Calculated properties

With SevenNet-l3i5 (machine-learned potential), we obtain for B4CoFeNi2 (Pm, no. 6) a lowest optical phonon at the zone centre (negative if imaginary) of 150.0 cm⁻¹.
Calculations on AlGa3P2Sb2 (P3m1, no. 156) with PET-MAD-S 1.6 (machine-learned potential) yield an elastic constant C44 of 31.21 GPa, a Poisson's ratio (Hill average) of 0.256, a Vickers hardness (empirical estimate) of 5.545 GPa, a longitudinal speed of sound in a polycrystal of 4.933 km/s, a transverse speed of sound in a polycrystal of 2.826 km/s and an elastic Debye temperature of 322.0 K.
With DFT-PBE, we obtain for HfS8VZr2 (C2/m, no. 12) an energy of formation of -1.3 eV per atom.
With DFT-PBEsol, we obtain for KSnP (P63mc) an energy of formation of -0.4 eV per atom.
With DFT (r2SCAN), we obtain for Lu2CH2 (I-4m2, no. 119) a volume of 20 Å³ per atom.
With DFT-PBE, we obtain for Ga8P7Sb (Cm, no. 8) an energy of formation of -0.4 eV per atom.
With DFT-PBEsol, we obtain for CaGa2HfO6 (R-3) (at 3 GPa) a mean electron mass of 0.40 electron masses.
Calculations on Sc4YN5 (C2/m) with PET-MAD-S 1.6 (machine-learned potential) yield a shear modulus (Hill average) of 151.3 GPa, a Young's modulus (Hill average) of 354.1 GPa, a Poisson's ratio (Hill average) of 0.170, a longitudinal speed of sound in a polycrystal of 9.000 km/s, a transverse speed of sound in a polycrystal of 5.674 km/s and an elastic Debye temperature of 812.8 K.
With SevenNet-l3i5 (machine-learned potential), we obtain for HfO8TiZr2 (P1, no. 1) (+0.5% isotropic strain within the (100) plane) an energy relative to the unstrained cell of 0.598 meV/atom and a mean in-plane stress, positive in tension of 1.616 GPa.
With LDA (VWN), we obtain for S6Ti2Zr (P-3m1, no. 164) (at the lattice parameters of Hf2ZrS6) a theoretical band gap of 0.3 eV.
Calculations on Pt4Se4Te6Ti (P3m1, no. 156) with SCAN yield a density of states within about 0.4 eV of the Fermi level of 0.325 states/eV per atom.
Calculations on Fe2SbTe (P-6m2, no. 187) with PET-OMat-S (machine-learned potential) (remark: without LO-TO splitting) yield a top optical phonon of 199 cm⁻¹.
Calculations on GaZn (P4/mmm, no. 123) with DFT-PBE (remark: without LO-TO splitting) yield a top optical phonon of 117 cm⁻¹.
With rVV10, we obtain for MoPtS4 (P-6m2, no. 187) a volume of 19 Å³ per atom.
In the lab, unstrained SrTiO3 (cubic perovskite) shows a smallest direct gap of 3.75 eV (Γ-Γ). With r²SCANh, we obtain for SrTiO3 (R3m) (+1.5% biaxial strain in the (11-20) plane) (remark: doubtful: the cells may differ in a second way, such as a distortion that only some of them made, so their differences needn't come from the stated change) a theoretical smallest direct gap of 3.966 eV.
In experiments on PbTiO3 (P4mm), the volume is 12.68 Å³/atom (298 K, diffraction). Calculations on cubic perovskite lead titanate with TPSS yield a volume of 12 Å³ per atom.
With SevenNet-0 (machine-learned potential), we obtain for MgZn6O7 (Cm) a bulk modulus of 127 GPa.
With DFT-PBE, we obtain for FH2La (P4/mmm, no. 123) a volume of 25 Å³ per atom.
With r²SCAN+rVV10, we obtain for α-germanium selenide a shear modulus (Hill average) of 19.49 GPa, a Young's modulus (Hill average) of 47.54 GPa and a Poisson's ratio (Hill average) of 0.220.
Calculations on Ge3Sn3N8 (P-6) with PET-OMAD-S (machine-learned potential) yield an elastic constant C44 of 47.84 GPa, a Poisson's ratio (Hill average) of 0.241, a Vickers hardness (empirical estimate) of 7.674 GPa, a longitudinal speed of sound in a polycrystal of 5.077 km/s, a transverse speed of sound in a polycrystal of 2.967 km/s and an elastic Debye temperature of 405.5 K.
With r²SCAN+D3(BJ), we obtain for S3SeWZr (P3m1, no. 156) (+1.2% isotropic strain within the (0001) plane) a volume of 21 Å³ per atom.
Calculations on GdPbPd (P6_3/mmc, no. 194) with PBE+U yield a volume of 24 Å³ per atom.
Calculations on a two-dimensional structure of GeSb2Te4 (GST124) with DFT-PBE yield a lattice constant a of 4.266 Å, a mean distance to the nearest neighbour of 2.988 Å and a height between the outermost atoms of 11.15 Å.
With DFT (r2SCAN), we obtain for HfTiO4 (hafnium titanate) (P2_1, no. 4) (+2% [001] uniaxial strain) a theoretical smallest direct gap of 3.011 eV.